Calculated properties

Within r2SCAN, GaTa4C2 (Cmcm, #63) is found to have a colour parameter L* of 78, an a* of 2, a colour coordinate b* of 5 and a chroma in the CIE L*a*b* colour space of 6. Within r²SCAN+rVV10, Ba2PdPtBi4 (Amm2) is found to have an avg. Bader vol. (Ba) of 29.1 Å³, an avg. Bader vol. (Pd) of 23.6 Å³, an avg. Bader vol. (Pt) of 27.1 Å³ and an avg. Bader vol. (Bi) of 33.8 Å³. Y4PNS2 (P2/m, #10) was studied in r2SCAN, where its ε2^inter(3 eV) equals 3.5 and its ε2^inter(5 eV) equals 6.5. CrMgKSe3 (P2_1/m, #11) was studied in r²SCAN+rVV10, where its VBM offset between the two spin channels equals 0.22 eV and its energy separation between the spin-up and spin-down conduction band minima equals 1.13 eV. SnPdMgLi (F-43m, #216) was studied in r2SCAN, where its volume equals 16.9 Å³/atom. Experiment gives it a volume of 16.54 Å³/atom (diffraction). Within r2SCAN, Pd14AuSn (Amm2) is found to have a volume of 15.4 Å³/atom. Fe6OF11 (Amm2, #38) was studied in r²SCAN+U, where its distance to the convex hull equals 16 meV per atom and its crystal density equals 4.31 g cm⁻³. Sn2BaO3 (Cmcm, #63) was studied in r2SCAN, where its elastic stiffness constant C11 equals 82.4 GPa, its elastic stiffness constant C12 equals 19.3 GPa, its elastic stiffness constant C13 equals 44.3 GPa, its elastic stiffness constant C22 equals 80.7 GPa, its elastic stiffness constant C23 equals 16.9 GPa and its elastic stiffness constant C33 equals 87.0 GPa. Within r²SCAN+rVV10, ordered HgTe0.8S0.2 (R3m, #160) is found to have an avg. Bader charge (Hg) of 0.24 e, an avg. Bader charge (Te) of -0.15 e and an avg. Bader charge (S) of -0.60 e. Ir5FeV4 (P4/mmm, #123) was studied in r2SCAN, where its N(EF) equals 0.76 per eV per atom. Sn2Hg3Cs2S8 (P-1, #2) was studied in r²SCAN+rVV10, where its number of electrons in occupied 5p states per Cs atom equals 6.0, its Cs 5p-band center vs. VBM (occupied states) equals -7.33 eV, its number of electrons in occupied 5d states per Hg atom equals 9.9, its Hg 5d-band center vs. VBM (occupied states) equals -6.19 eV, its number of electrons in occupied 5s states per Sn atom equals 1.2 and its Sn 5s-band center vs. VBM (occupied states) equals -8.05 eV. WVC (P3m1, #156) was studied in r2SCAN, where its NN V–C separation equals 2.02 Å and its NN W–C separation equals 2.11 Å.